[DFT (PBE)] ordered Zr0.5Ti1.5N (Amm2): cell volume per atom = 13.4 A^3/atom
[LAK] Ca3NSb (Pm-3m): cell volume per atom = 23.4 A^3/atom; vs experiment: volume 22.87 Å³/atom (diffraction)